Within r²SCAN+rVV10, K6MnS4 (space group P63mc) is found to have a volume per atom of 29 Å³ per atom. In experiments on it, the volume is 29.33 Å³/atom (diffraction).

MgCo$_{2}$P$_{2}$ (space group I4/mmm) was studied in r²SCAN, where its volume per atom equals 13 Å³ per atom.

Within r²SCAN, LaMnPdSi$_{2}$ (space group I-4m2) is found to have a volume per atom of 18 Å³ per atom.

Within r²SCAN, Ni3Fe3Se5S3 (space group Pm) is found to have a volume per atom of 17 Å³ per atom.

CsRhSn4 (space group I4/mcm) was studied in r²SCAN, where its volume per atom equals 32 Å³ per atom.

Within r²SCAN, Hf2S (space group P63/mmc) is found to have a volume per atom of 19 Å³ per atom.

LaMgGeH (space group P-6m2) was studied in GGA-PBE, where its volume per atom equals 19 Å³ per atom.

defect pyrochlore CsTaTeO$_{6}$ (space group Imma) was studied in r²SCAN, where its volume per atom equals 15 Å³ per atom.